Calculated properties

Q: What does r2SCAN give for Ca2LaNbO6 (space group #146)?
A: The oxygen 2p occupation number per atom is 5.0 and the centroid of the occupied O 2p PDOS (E_VBM = 0) is -1.59 eV.

Task: estimate the r2SCAN result for CeCuIn (space group P-62m).
Answer: product of resistivity and electron mean free path along the least favourable axis 65.1 ×10⁻¹⁶ Ω m²

Q: What does r2SCAN give for the 193Ir Mössbauer spectrum of La6RhIr2N (space group R3)?
A: The average isomer shift relative to Ir metal is 3.35 mm/s.

Q: What does r2SCAN give for Zr3ZnAl3 (space group C2/m)?
A: The product of resistivity and electron mean free path along the least favourable axis is 37.6 ×10⁻¹⁶ Ω m².

Task: estimate the HSE06 result for LaMnGeO5 (space group #2).
Answer: computed bandgap energy 3.0 eV

When PuAu2Si2 (I4/mmm) is measured, the volume is 18.42 Å³/atom (diffraction).
Q: What does r2SCAN give for PuAu2Si2 (space group I4/mmm)?
A: The average volume per atom is 19 Å3/atom.

Task: estimate the r2SCAN result for YAgAu (space group I4mm).
Answer: E_form -0.6 eV atom⁻¹

Q: What does r2SCAN+rVV10 give for C22H8I2O2 (space group #14)?
A: The computed minimum direct band gap with spin-orbit coupling is 0.89 eV.

Q: What does r2SCAN give for Mg3In4Sn (space group C2/m)?
A: The elastic tensor component C44 is 13.8 GPa, the elastic tensor component C55 is 17.1 GPa, the elastic tensor component C66 is 6.1 GPa, the elastic tensor component C15 is 0.5 GPa, the elastic tensor component C25 is 3.3 GPa and the elastic tensor component C35 is -5.0 GPa.

Task: estimate the r2SCAN result for Y2Cu (space group #62).
Answer: ε″ (interband, 3 eV) 9.8 and ε″ (interband, 5 eV) 5.3

Task: estimate the r2SCAN+rVV10 result for Cs2MgBr3Cl (space group #71).
Answer: magnitude of e²qQ/h at the Mg site 2.28 MHz, highest-frequency Mg NQR line 0.617 MHz, principal EFG component Vzz at the Cl site 8.93 ×10²¹ V/m², EFG asymmetry (Cl) 0.12, magnitude of e²qQ/h at the Cl site 17.6 MHz and highest-frequency Cl NQR line 8.84 MHz

Task: estimate the r2SCAN+U+rVV10 shifted to the HSE06 gap result for NaAgMn2Br6 (space group #146).
Answer: direct-transition absorption onset at α = 1 × 10⁴ cm⁻¹ 4.45 eV, computed E_onset − Eg 0.47 eV, direct-transition absorption onset at α = 10 × 10⁴ cm⁻¹ 4.79 eV, direct absorption coefficient at 589 nm 0.00 per μm and ideal PCE at 0.5 μm absorber thickness (direct transitions only) 0.0 %

Q: What does r2SCAN+rVV10 give for ordered WTe1.5Se0.5 (space group #187)?
A: The average volume per atom is 24 Å3/atom.

Task: estimate the r2SCAN result for Ni6Ir2Ge (space group #2).
Answer: magnetic polarization J 0.40 T and DOS spin polarization at EF -33 %

Q: What does r2SCAN give for La5Rh4 (space group #62)?
A: The elastic tensor component C11 is 89.0 GPa, the elastic tensor component C12 is 58.6 GPa, the elastic tensor component C13 is 59.7 GPa, the elastic tensor component C22 is 79.7 GPa, the elastic tensor component C23 is 62.4 GPa and the elastic tensor component C33 is 101 GPa.

Task: estimate the r2SCAN result for RbNaPdF6 (space group #149).
Answer: hole effective mass mh* in the (001) plane 18 mₑ and hole effective mass along [001] 31 mₑ

Task: estimate the r2SCAN result for Zn3Ga3Al (space group #148).
Answer: average Bader charge of Zn -0.06 e, average Bader charge of Ga -0.17 e and average Bader charge of Al 0.70 e

Task: estimate the r2SCAN result for NiSc6Se5 (space group #12).
Answer: mean Bader atomic volume of nickel 27.3 Å^3, mean Bader atomic volume of scandium 11.5 Å^3 and mean Bader atomic volume of selenium 29.7 Å^3

Task: estimate the HSE06 result for CuNiAuO4 (space group Imma).
Answer: computed bandgap energy 0.0 eV

Q: What does r2SCAN give for Y3Ga (space group Immm)?
A: The dip position in the reflection spectrum is 690 nm and the reflectivity at the dip wavelength is 50 %.

Q: What does HSE06 give for Na2NiAlO4 (space group #10)?
A: The largest unsigned sphere-projected magnetic moment among nickel sites is 0.87 μ_B.

Q: What does r2SCAN+rVV10 give for C20H20Cl4I2N4 (space group #2)?
A: The ΔE_hull is 326 meV atom⁻¹, the atomization energy per atom is 4.60 eV atom⁻¹, the ρ_calc is 2.08 g/cc and the spin-orbit-corrected formation energy per atom is -0.038 eV atom⁻¹.

Task: estimate the r2SCAN result for Rh2Ga3 (space group #164).
Answer: E_form -0.6 eV atom⁻¹

Q: What does r2SCAN give for Ti4ZnGa5 (space group #83)?
A: The L* value is 76, the CIELAB a* is 1, the b* value is 2 and the CIELAB chroma is 2.